Simulation summary

When Ba2CaZnO4 [Cmmm] is calculated with GW (G₀W₀@r2SCAN), the calculated bandgap is 2.50 eV.
When SrOF [C2/m] (same cell size and shape as CaOF) is calculated with HSE06 hybrid DFT, the calculated bandgap is 6.09 eV.
We ran HSE06 hybrid DFT on TiMnRhSn [F-43m] and found that its calculated bandgap is 0.77 eV.
When Ag2ZnSe4 [I41/a] is calculated with HSE12, the calculated bandgap is 0.00 eV.
We ran DFT (PBEsol) on TiP-type ZrAs [P63/mmc] (at 10 GPa) and found that its calculated bandgap is 0.00 eV. As measured, ZrAs (P63/mmc) at ambient pressure has a band gap of 0 eV (metallic, no gap).
We ran DFT-LDA on Sn2Ge3S2Se3 [R3m] (remark: doubtful: the gap is so narrow that the bands may be crossed or inverted) and found that its calculated bandgap is 0.05 eV.
We ran rev-vdW-DF2 on TiZr2N [Immm] (same cell size and shape as HfZr2N) and found that its calculated bandgap is 0.00 eV.
When Cs2NaInH6 [Fm-3m] is calculated with DD-RSH-CAM, the calculated bandgap is 3.32 eV.
When 6H-CdI2 [P3m1] is calculated with GW (G₀W₀@PBEsol), the calculated bandgap is 3.40 eV. When CdI2 (phase not stated) is measured, the band gap is 3.48 eV.
We ran TPSSh on Ba2LaTaSe6 [R-3] and found that its calculated bandgap is 1.28 eV.
We ran MS-B86bl on WGe [P213] (-1.5% uniaxial strain along [111]) and found that its calculated bandgap is 0.00 eV.
We ran HISS on AlB2-type chromium diboride [P6/mmm] (+1.5% shear deformation between [1-100] and [11-20]) and found that its calculated bandgap is 0.00 eV. Experiment gives unstrained CrB2 (P6/mmm) a band gap of 0 eV (a metal, no gap).